compound & symmetry & system & experiment & method & remark & result \\
\hline
rhombohedral BiI₃ & - & - & electronic permittivity 6.4 (along c), refractive index 3.13 (single crystal, at 1000 nm), size of the birefringence 0.22 (single crystal, at 1200 nm, 295 K, uniaxial negative) & PBE+D3(BJ) & - & minimum optical phonon frequency ω_min at the Γ point (imaginary modes negative) 34.23 1/cm; relative permittivity ε_r (electronic contribution, averaged over directions) 6.812; static refractive index n(0) averaged over directions 2.610; n_e − n_o -0.256 \\
Ba2ZnN2 & I4/mmm & -3% biaxial strain in the (100) plane & - & PBEsol & doubtful & minimum optical phonon frequency ω_min at the Γ point (imaginary modes negative) 40.03 1/cm \\
BiSbAs₂O₈ & #6 & - & - & rVV10 & - & minimum optical phonon frequency ω_min at the Γ point (imaginary modes negative) 36.59 1/cm \\
MoRu & #187 & - & - & MACE-MPA-0 (machine-learned potential) & - & minimum optical phonon frequency ω_min at the Γ point (imaginary modes negative) 88.33 1/cm \\
EuB₆ & #221 & - & - & PET-OMat-S (machine-learned potential) & - & minimum optical phonon frequency ω_min at the Γ point (imaginary modes negative) 72.95 1/cm \\
SnSi₂Ge₃ & #44 & uniaxial strain ε = -2% along [010] & - & LDA & - & minimum optical phonon frequency ω_min at the Γ point (imaginary modes negative) 60.81 1/cm \\
ScNbO4 & P-4m2 & - & - & MACE-MPA-0+D3(BJ) (machine-learned potential) & - & minimum optical phonon frequency ω_min at the Γ point (imaginary modes negative) -115.8 1/cm \\
wurtzite GaN & #186 & +3% biaxial (112̄0) strain at constant perpendicular cell length & - & GFN1-xTB (tight binding) & - & minimum optical phonon frequency ω_min at the Γ point (imaginary modes negative) 98.47 1/cm \\
InGaAs2 & P3m1 & - & - & PET-OMat-S (machine-learned potential) & - & minimum optical phonon frequency ω_min at the Γ point (imaginary modes negative) 43.35 1/cm \\
CoNiSn2 & Pnnm & - & - & MACE-MPA-0 (machine-learned potential) & - & minimum optical phonon frequency ω_min at the Γ point (imaginary modes negative) 58.46 1/cm \\
hexagonal diamond Sn & P63/mmc & - & - & PBEsol & - & minimum optical phonon frequency ω_min at the Γ point (imaginary modes negative) 26.19 1/cm \\
hexagonal Li₃P & - & +3% biaxial (0001) strain at constant perpendicular cell length & - & PBE+D3 & - & minimum optical phonon frequency ω_min at the Γ point (imaginary modes negative) 121.2 1/cm \\